DFT results

Within PBEsol, NiPd<sub>2</sub>CoFe<sub>2</sub> in No. 38 (under uniaxial strain of -1.5% in the [010] direction) is found to have a D(E) averaged from about 0.2 eV below to about 0.2 eV above E<sub>F</sub> of 0.793 states/eV per atom, a spin polarisation near the Fermi level of -63.09 % and a largest on-site spin moment of 2.981 μ_B.
CdZnO2 in R3m (at 4 GPa) was studied in PET-OMat-S (machine-learned potential), where its mean atomic volume equals 14.1 Å3/atom.
MnCdTe<sub>2</sub> in No. 8 was studied in PBE (remark: doubtful), where its hole conductivity effective mass (directional harmonic mean) equals 0.314 m_e.
Hf<sub>4</sub>TaC<sub>2</sub>N<sub>3</sub> in No. 166 was studied in PET-OMAD-S (machine-learned potential), where its mean atomic volume equals 11.4 Å3/atom.
Within PBEsol, Pb2ZrSnO6 in P4mm is found to have an E<sub>f</sub> of -2.01 eV/atom.
ordered Ge<sub>0.5</sub>Si<sub>0.5</sub>O<sub>2</sub> in No. 5 ((001) plane strained biaxially by +1.5%) was studied in PET-OMat-S (machine-learned potential), where its E<sub>strained</sub> − E<sub>unstrained</sub> equals 1.580 meV atom⁻¹ and its average of the two in-plane principal stresses (tension taken as positive) equals 0.979 GPa.
Within PBE, SnFe<sub>6</sub>As in No. 187 ((0001) plane strained biaxially by -3%) is found to have a lattice parameter a of 5.186 Å, a unit cell dimension c of 4.386 Å, a volumetric mass density of 8.595 g/cm3, a ⟨d<sub>NN</sub>⟩ of 2.501 Å, a shortest Fe–X distance (X in the first shell) of 2.434 Å and a largest Fe–ligand distance in the first coordination shell of 2.752 Å.
Within r2SCAN, ε-NbN in P63/mmc (started as P63/mmc (form 1)) is found to have a calculated E<sub>gap</sub> of 0.00 eV. As measured, NbN (phase not stated) has a band gap of 0 eV (a metal, no gap).
PdCo in No. 166 was studied in AM05, where its net magnetization equals 1.06 Bohr magnetons per atom. Experiment gives PdCo (Fm-3m) a saturation moment per atom of 1.16 μB (extrapolated to 0 K and infinite field, magnetic induction).
Within PBEsol, delafossite TaAgN<sub>2</sub> is found to have an effective mass of electrons of 0.33 m_e.
Within PBEsol, ordered Cd<sub>0.5</sub>Zn<sub>0.5</sub>HfO<sub>3</sub> in No. 146 (remark: doubtful) is found to have a hole conductivity effective mass (directional harmonic mean) of 1.429 m_e.
Ag<sub>2</sub>Na<sub>3</sub>Cl<sub>5</sub> in No. 12 (uniaxial ε_[001] = +1.5%, ε<sub>⊥</sub> = 0) was studied in AM05, where its calculated lowest direct bandgap equals 2.841 eV.
MnCdPI in No. 8 ((001) plane strained biaxially by -2%) was studied in PBEsol, where its D(E) averaged from about 0.4 eV below to about 0.4 eV above E<sub>F</sub> equals 0.376 states/eV per atom, its largest on-site spin moment equals 3.248 μ_B and its average of the two in-plane principal stresses (tension taken as positive) equals -1.185 GPa.
Ni<sub>2</sub>Pd in No. 164 was studied in r2SCAN, where its net magnetization equals 0.63 Bohr magnetons per atom.
InKBr<sub>2</sub> in No. 164 was studied in PBEsol, where its mean atomic volume equals 34.9 Å3/atom.
Within PBE0@PBE, ordered GeS<sub>0.25</sub>Te<sub>0.25</sub>Se<sub>0.5</sub> in No. 6 ((001) plane strained biaxially by -1%) is found to have a calculated lowest direct bandgap of 1.796 eV.
Within PBEsol, ordered AlP<sub>0.5</sub>As<sub>0.5</sub> in No. 156 (under uniaxial strain of -2% in the [0001] direction) is found to have an average lateral strain of 0.443 %.
Within PET-OMat-S (machine-learned potential), CuCoTi<sub>2</sub> in No. 123 (remark: without LO-TO splitting) is found to have a maximum zone-center phonon frequency (no LO-TO splitting) of 293 cm⁻¹.
Mn<sub>2</sub>LaGe<sub>2</sub> in No. 139 ((001) plane strained biaxially by -4.5%) was studied in LDA, where its net magnetization equals 0.67 Bohr magnetons per atom. In the lab, unstrained Mn2LaGe2 (ThCr2Si2 type, I4/mmm) shows a saturation moment per atom of 0.6 μB (powder, 4.2 K, at 20 kOe, Faraday method).
ZnCdMgSe<sub>3</sub> in No. 156 (in the unit cell of MgCdZnS<sub>3</sub>) was studied in PBE, where its ⟨d<sub>NN</sub>⟩ equals 2.437 Å and its mean Se-site bond distance (CN = 4) equals 2.468 Å.
tritungsten carbide in No. 62 ((010) plane strained biaxially by -2.4%) was studied in MACE-MPA-0 (machine-learned potential), where its E<sub>strained</sub> − E<sub>unstrained</sub> equals 17.89 meV atom⁻¹ and its average of the two in-plane principal stresses (tension taken as positive) equals -7.977 GPa.
Within LDA, a two-dimensional (2D) nanosheet of chromium germanium tritelluride (both in-plane lattice constants changed by +2.4%) is found to have a net magnetization of 0.60 Bohr magnetons per atom.
TiSe2O6 in P21/c (+3% biaxial strain in the (100) plane) was studied in PBE, where its lattice parameter a equals 4.968 Å, its lattice parameter b equals 8.730 Å, its unit cell dimension c equals 7.341 Å, its volumetric mass density equals 3.528 g/cm3, its ⟨d<sub>NN</sub>⟩ equals 1.749 Å and its shortest Ti–X distance (X in the first shell) equals 1.969 Å. As measured, TiSe2O6 (P21/c) has a = 4.741, b = 8.255, c = 6.755 Å (crystal structure determination, on the paper's own axes).
K<sub>2</sub>NF in No. 187 (at 5 gigapascals) was studied in WC, where its D(E) averaged from about 0.2 eV below to about 0.2 eV above E<sub>F</sub> equals 0.648 states/eV per atom.
LuScLa<sub>2</sub>O<sub>6</sub> in No. 123 was studied in PBE, where its minimum optical phonon frequency ω<sub>min</sub> at the Γ point (imaginary modes negative) equals -206.8 cm⁻¹.
Sn<sub>5</sub>Ge<sub>6</sub>Si<sub>3</sub> in No. 160 was studied in PET-OMat-S+D3(BJ) (machine-learned potential), where its second-order elastic constant C<sub>44</sub> equals 29.34 GPa, its Voigt-Reuss-Hill Poisson ratio ν<sub>VRH</sub> equals 0.234, its empirically predicted hardness H<sub>V</sub> equals 4.962 GPa, its longitudinal acoustic velocity (polycrystalline average) equals 4.359 km/s, its transverse wave speed c<sub>T</sub> in a polycrystalline solid equals 2.569 km/s and its Debye characteristic temperature from elastic data equals 284.2 K.
V<sub>2</sub>NbSi<sub>6</sub> in No. 12 was studied in LDA (remark: doubtful: it includes the strain energy of another functional's geometry), where its E<sub>f</sub> equals -0.48 eV/atom.
Within PBEsol, Bi<sub>5</sub>Sn in No. 189 (remark: doubtful: the k-mesh, or the interpolation on it, may be too coarse) is found to have a lattice parameter a of 6.069 Å and a unit cell dimension c of 5.562 Å.
Within PET-MAD-S 1.6 (machine-learned potential), CsK3Se6 in Cm is found to have an E<sub>f</sub> of -0.97 eV/atom.
Within PBEsol, W<sub>2</sub>NbSi<sub>6</sub> in No. 69 (under uniaxial strain of +1% in the [001] direction) is found to have a mean atomic volume of 13.8 Å3/atom.
Within r2SCAN, Mn<sub>2</sub>TeO<sub>6</sub> in No. 136 is found to have a calculated lowest unoccupied minus highest occupied band energy on the Brillouin-zone sampling grid (can exceed the band gap, 0 if smaller than 0.1 eV) of 0.00 eV.
Within MACE-MPA-0 (machine-learned potential), Al<sub>2</sub>CoIr in No. 4 is found to have a mean atomic volume of 13.4 Å3/atom.